We ran DFT (r2SCAN) on monoclinic Zr2TaTe6 (#12) and found that its theoretical E_gap is 0.00 eV.
We ran PBE0 on orthorhombic cesium tetrafluoroaurate (#71) and found that its theoretical E_gap is 5.70 eV.
When tetragonal CaSnSe2 (#123) is calculated with hybrid DFT (HSE06) (remark: without spin-orbit coupling), the theoretical E_gap is 0.00 eV.
We ran hybrid DFT (HSE06) on monoclinic SrCaYRuO6 (#7) and found that its theoretical E_gap is 2.81 eV.
We ran r2SCANh on triclinic LiPbP3O9 (#2) and found that its theoretical E_gap is 6.00 eV.
We ran hybrid DFT (HSE06) on Cu2ZnSiSeS3 (P1) and found that its theoretical E_gap is 2.68 eV.
We ran hybrid DFT (HSE06) on Sr2CaMoO6 (P21/c) and found that its theoretical E_gap is 3.80 eV. Experimentally, it has a band gap of 2.7 eV (powder, diffuse reflectance).
We ran TASK on tetragonal CuHg2AlS4 (#82) and found that its theoretical E_gap is 1.00 eV.
When orthorhombic PbZn2O4 (#74) is calculated with hybrid DFT (HSE06), the theoretical E_gap is 1.80 eV.
We ran hybrid DFT (HSE06) on trigonal thulium oxysulfide (#164) (remark: 4f levels left out) and found that its theoretical E_gap is 4.16 eV.
We ran hybrid DFT (HSE06) on orthorhombic Sr3P4 (#43) and found that its theoretical E_gap is 1.49 eV.
We ran hybrid DFT (HSE06) on orthorhombic Y3AlO6 (#36) and found that its theoretical E_gap is 6.10 eV.
We ran hybrid DFT (HSE06) on tetragonal KInSe2 (#122) and found that its theoretical E_gap is 2.21 eV. Experiment gives KInSe2 (C2/c) a band gap of 2.71 eV (film, UV/visible spectroscopy).
When B1 calcium telluride is calculated with DD-RSH-CAM with spin-orbit coupling, the theoretical E_gap is 2.43 eV. Experiment gives CaTe (Fm-3m) an optical gap of 4.1 eV.
When tetragonal ordered CuIn0.5Ga0.5Te2 (#121) is calculated with hybrid DFT (HSE06), the theoretical E_gap is 0.80 eV. In experiments on CuIn0.5Ga0.5Te2 (alloy, I-42d), the band gap is 1.27 eV (film, optical absorption).
When Au2HgGa2 (P63/mmc) is calculated with DFT (r2SCAN), the theoretical E_gap is 0.00 eV.
We ran r2SCANh on orthorhombic antimony trioxide (#56) and found that its theoretical E_gap is 3.26 eV. Experimentally, Sb2O3 (Pccn) has a band gap of 3.32 eV (powder, UV-Vis diffuse reflectance).
We ran DFT (r2SCAN) on cubic CaCu3Pt4O12 (#204) and found that its theoretical E_gap is 0.69 eV.
We ran DFT (r2SCAN) on trigonal Tm6MnGe2S14 (#143) (remark: 4f levels left out) and found that its theoretical E_gap is 1.54 eV.
When rhombohedral CaBi2Se4 (#166) is calculated with hybrid DFT (HSE06), the theoretical E_gap is 1.31 eV.
When hexagonal Ce3Al (#194) is calculated with DFT (r2SCAN), the theoretical E_gap is 0.00 eV. Measurements on it find a band gap of 0 eV (α, Ni3Sn type, a metal, no gap).
When monoclinic calcium pyroniobate (#12) is calculated with hybrid DFT (HSE06), the theoretical E_gap is 5.71 eV. In experiments on Ca2Nb2O7 (phase not stated), the band gap is 4.3 eV (powder).
We ran HSE06+D3 on Ag2HgSnSe4 (Pmn21) and found that its theoretical E_gap is 0.51 eV.
We ran DFT (r2SCAN) on monoclinic Y4O (#15) and found that its theoretical E_gap is 0.00 eV.